Calculated properties

We ran HISS on RhZr2Mg in P4mm (pressurized to 4.5 GPa) and found that its theoretical band gap is 0.0 eV.
Experiment gives unstrained AlP (zincblende, F-43m) a band gap of 2.45 eV (298 K, indirect). We ran HSE on wurtzite AlP in P63mc (-1% (0001) biaxial strain) and found that its theoretical band gap is 2.7 eV.
When Nb2VN3 in Cm (lattice parameters set to TaNb2N3 values) is calculated with HISS, the theoretical band gap is 0.0 eV.
As measured, AlCuTe2 (I-42d) has a band gap of 2.06 eV. We ran optB88-vdW on chalcopyrite AlCuTe2 and found that its theoretical band gap is 1.2 eV.
In the lab, unstrained AlCo (Pm-3m) shows a band gap of 0 eV (metallic, no gap). When B2 AlCo (+2.4% [110]/[001] shear strain) is calculated with PBEsol+DMFT, the theoretical band gap is 0.0 eV.
When TiSi2C3 in P63mc (+1% uniaxial strain along [0001]) is calculated with GLLB-SC, the theoretical band gap is 1.9 eV.
We ran LDA on AlGa2NAs2 in P3m1 and found that its theoretical band gap is 0.0 eV.
We ran r2SCAN+rVV10 on RuNa2I6 in R-3 (remark: doubtful: so small a gap may close between the k-points) and found that its theoretical band gap is 0.1 eV.